Q: What does r²SCAN+D3(BJ)-ATM give for Nb₂TaTiN₄ (space group P4mm, No. 99)?
A: The formation energy is -1.4 eV per atom.

Task: estimate the MACE-MPA-0 (machine-learned potential) result for Pd₆FeCr (space group P4/mmm, No. 123).
Answer: formation energy -0.1 eV per atom

Task: estimate the MS-B86bl result for Fe₉WVTi (space group R3m, No. 160) (remark: doubtful: it includes the strain energy of another functional's geometry).
Answer: formation energy 0.1 eV per atom

Q: What does GGA-PBEsol give for Ga₅Co₄Fe (space group P4/mmm, No. 123)?
A: The formation energy is -0.3 eV per atom.

Experimentally, SnNi3 (P63/mmc) has a formation enthalpy of -93.8 kJ/mol.
Task: estimate the r²SCAN result for SnNi₃ (space group Pmmn, No. 59).
Answer: formation energy -0.1 eV per atom

Task: estimate the LDA result for AgBr₃ (space group R3̄m, No. 166) (remark: doubtful: it includes the strain energy of another functional's geometry).
Answer: formation energy -0.4 eV per atom

Task: estimate the GGA-PBEsol result for Mo3MnAl2C2 (space group P3m1).
Answer: formation energy -0.2 eV per atom

Q: What does BEEF-vdW give for Ta2Nb2Se3S3 (space group Pm)?
A: The formation energy is -0.9 eV per atom.

Q: What does r²SCAN+SOC give for ZnRu₄Hf₅ (space group P4/mmm, No. 123) (remark: doubtful: it includes the strain energy of another functional's geometry)?
A: The formation energy is -0.7 eV per atom.

Q: What does PET-OMAD-S (machine-learned potential) give for GaY₂Si₂ (space group Immm, No. 71)?
A: The formation energy is -0.8 eV per atom.

In the lab, NaN3 (R-3m) shows a formation enthalpy of 21.25 kJ/mol (298 K).
Task: estimate the TM result for β-sodium azide (remark: doubtful: it includes the strain energy of another functional's geometry).
Answer: formation energy -0.1 eV per atom

Q: What does MACE-MPA-0 (machine-learned potential) give for AlAu₂V₈SiB₄ (space group Imm2, No. 44)?
A: The formation energy is -0.2 eV per atom.

Task: estimate the PET-OMat-S+D3(BJ) (machine-learned potential) result for AlInGa4Te3S3 (space group Cm).
Answer: formation energy -0.5 eV per atom

Task: estimate the r²SCAN result for B₄Te₃SeS₄ (space group P1, No. 1) (remark: doubtful: it includes the strain energy of another functional's geometry).
Answer: formation energy -0.2 eV per atom

Q: What does MACE-MPA-0+D3(BJ) (machine-learned potential) give for Cu₄Sb₄SeS₃Te₄ (space group Pm, No. 6)?
A: The formation energy is -0.1 eV per atom.

Task: estimate the SCAN+rVV10 result for Ga₂InPSb₂ (space group Cm, No. 8) (remark: doubtful: it includes the strain energy of another functional's geometry).
Answer: formation energy -0.2 eV per atom